Simulation summary

At the DFT (r2SCAN) level, TaNb5Bi6 (#8) shows a volume of 23 Å³/atom.

At the optB86b-vdW level, Sr2SnRuO6 (I4/m) shows a net magnetic moment of 0.2 μB/atom.

At the DFT-PBE level, Si7Ge4Sn3 (#8) shows a volume of 24 Å³/atom.

According to DFT-PBE, FeNi2Nb4As8 (#115) has a largest spin moment on one atom of 1.180 μB.

According to DFT-PBEsol, KTiOTe (Pmm2) (+2% biaxial strain in the (010) plane) has a net magnetic moment of 0.3 μB/atom.

At the DFT (r2SCAN) level, Ni2Sn (#194) shows a lattice constant a of 4.248 Å, a lattice constant c of 5.228 Å, a density of 9.596 g/cm³ and a mean distance to the nearest neighbour of 2.506 Å.

According to PW91, moissanite-6H (SiC) has a volume of 11 Å³/atom. Measurements on it find a volume of 10.36 Å³/atom (6-layer polytype, diffraction).

At the DFT-PBE level, ordered Sc0.8Al0.2N (#166) (-2.4% biaxial strain in the (0001) plane) shows an energy relative to the unstrained cell of 20.54 meV/atom and a mean in-plane stress, positive in tension of -13.03 GPa.

According to DFT (LDA), ordered MoS0.5SeTe0.5 (#156) has a calculated smallest direct gap of 0.858 eV.

According to PBEsol+D3, Cd5HgS5Se (#157) has a formation energy of -0.6 eV/atom.

According to DFT-PBEsol, wurtzite Si0.5Ge0.5 (#186) has a density of 3.903 g/cm³, a mean distance to the nearest neighbour of 2.401 Å, a lattice constant a of 3.913 Å, a lattice constant c of 6.463 Å and a shortest distance from Si to another atom of 2.401 Å.

According to DFT (r2SCAN), CuGaSiO4 (#9) (remark: doubtful) has a hole mass (harmonic mean over directions) of 5.317 m_e.